Computed values

We ran HSEsol on CsCuSe [Pmma] and found that its net spin moment is 0.00 μ_B/atom.
When La11Rh4In9 [Cmmm] (species: In) is calculated with r2SCAN+rVV10, the mean energy to give off all its In as a solid is 1.18 eV per In atom and the theoretical mass loss on complete release of In is 34.8 %.
We ran r2SCAN meta-GGA on monoclinic In₂₄IrSi₂₃O₇₂ [C2] and found that its average volume per atom is 13.5 Å³/atom.
When monoclinic TaS₅ [P2₁/m] is calculated with r2SCAN+D4, the energy of exfoliation is 14.8 meV Å⁻².
We ran RPBE on CrPt2 [I4/mmm] (remark: on (001)) and found that its double-layer capacitance (RPBE) is 14.0 μF/cm² and its RPBE potential of zero charge U_PZC is 0.19 V.
We ran r2SCAN+rVV10 on a neutral Te monovacancy in orthorhombic BiSbTe [Pnma] and found that its net magnetic moment of the vacancy supercell relative to the pristine supercell is 0.00 μB.
We ran HSE06+D3 on orthorhombic DySeF [Pnma] and found that its E_form is -3.15 eV atom⁻¹.
We ran r2SCAN meta-GGA on cubic GeV₄Te₈ [F4̄3m] and found that its largest local moment is 1.98 μB, its magnetic polarization J is 0.25 T, its absolute spin polarisation at the Fermi level is 93 % and its E(lowest non-FM order) − E(FM) is 5 meV per magnetic atom.
We ran r2SCAN meta-GGA on GdHg3 [P63/mmc] and found that its D_calc is 13.23 g/cm³, its energy above the lowest-energy combination of other phases is -34 meV per atom, its energy of cohesion is 1.76 eV atom⁻¹ and its D(EF) is 0.48 per eV per atom.
We ran HSE06 hybrid DFT on CdO [Fm-3m] and found that its average volume per atom is 13.0 Å³/atom. Measurements on CdO (Fm-3m) find a volume of 12.94 Å³/atom (diffraction).
When hexagonal Ba₃Ir(CN)₃ [P6₃/m] is calculated with HSE06 hybrid DFT, the computed band gap is 1.17 eV.
When 2H-BaCoO3 [P63/mmc] is calculated with r2SCAN+rVV10 (remark: the magnetic order is undecided), the largest local moment is 0.76 μB, the magnetic polarization J is 0.18 T, the absolute spin polarisation at the Fermi level is 100 % and the E(lowest non-FM order) − E(FM) is 3 meV per magnetic atom. As measured, it has an ordered moment of 0.53 μB (hexagonal, chains of face-sharing CoO6 octahedra, for Co, neutron powder diffraction).
We ran r2SCAN meta-GGA on orthorhombic Sc₂AgSe [Cmcm] and found that its net spin moment is 0.00 μ_B/atom.
When orthorhombic Mg₃Hf₂Ni₂ [Cmmm] is calculated with r2SCAN meta-GGA, the D_calc is 6.91 g/cm³, the energy above the lowest-energy combination of other phases is 29 meV per atom, the energy of cohesion is 4.14 eV atom⁻¹ and the D(EF) is 0.41 per eV per atom.
We ran rev-vdW-DF2 on TbIBr2 [C2/m] and found that its E_form is -1.74 eV atom⁻¹.
We ran r2SCAN meta-GGA on monoclinic Sr₅Pt₂Zn₅ [C2/m] and found that its net spin moment is 0.00 μ_B/atom.